trigonal Bi1 Fr1 K1 Na1 [P-3m1], constrained to the FrKNaSb lattice
functional: PET-MAD-S 1.6 (machine-learned potential)
elastic constant C44: 7.66 GPa
Poisson's ratio (Hill average): 0.196
longitudinal speed of sound in a polycrystal: 2.260 km/s
transverse speed of sound in a polycrystal: 1.389 km/s
elastic Debye temperature: 129.4 K

Ti4Fe2IrRh [P4/mmm]
functional: DFT-r2SCAN
calculated band gap: 0.00 eV

orthorhombic Au3 Mg1 Ni3 Sc5 [Imm2]
functional: PET-OMat-S (machine-learned potential)
formation energy: -0.60 eV per atom

tetragonal La1 N1 O1 V1 [P4/mmm]
functional: WC
remark: doubtful: it includes the strain energy of another functional's geometry
formation energy: -1.51 eV per atom

cubic Ge1 Hf1 O3 [Pm-3m], 9 GPa
functional: DFT-PBEsol
remark: doubtful
hole mass (harmonic mean over directions): 1.605 m_e

trigonal Al5 As3 Bi3 In1 [P3m1]
functional: DFT-r2SCAN
formation energy: -0.22 eV per atom

trigonal Hf1 S6 Zr2 [P-3m1]
functional: DFT-r2SCAN
formation energy: -1.50 eV per atom

monoclinic Al1 Ga2 In2 Sb5 [C2]
functional: PET-OMat-S+D3(BJ) (machine-learned potential)
bulk modulus: 46 GPa

Au2AgSn4 [R-3m], at 4.5 GPa
functional: DFT-r2SCAN
volume: 22.8 Å³ per atom

IrCoGe2Si2 [R-3m]
functional: PBEsol+DMFT
largest lasting moment of a d shell in the paramagnet: 0.057 μB
largest instantaneous moment of a d shell: 1.300 μB
mass enhancement of the quasiparticles: 1.047

monoclinic Mg2 Mn4 S1 Se4 Te1 [Cm]
functional: DFT-PBEsol
mean distance from the Mn site to its 4 nearest neighbours: 2.531 Å

V9O17 [P-1], +1.5% biaxial strain in the (001) plane
functional: DFT-r2SCAN
lattice constant a: 5.488 Å
lattice constant b: 7.098 Å
lattice constant c: 14.35 Å
density: 4.636 g/cm³
strain normal to the (001) plane: -1.103 %
experiment: V9O17 (P-1): a = 5.422, b = 7.014, c = 14.525 Å (single crystal, single-crystal X-ray diffraction, on the paper's own axes)

hexagonal Ga1 Ni2 Y1 [P6$_3$/mmc]
functional: DFT-r2SCAN
volume: 16.3 Å³ per atom

monoclinic Fe2 Ni2 Pd1 Pt2 [C2/m]
functional: PBEsol+DMFT
calculated band gap: 0.00 eV

monoclinic S6 Sr1 W2 [C2/m]
functional: r2SCAN-L
formation energy: -0.97 eV per atom

tetragonal carbon disulphide (CS$_2$) [P4$_2$/mnm], 2 GPa
functional: rVV10
volume: 21.9 Å³ per atom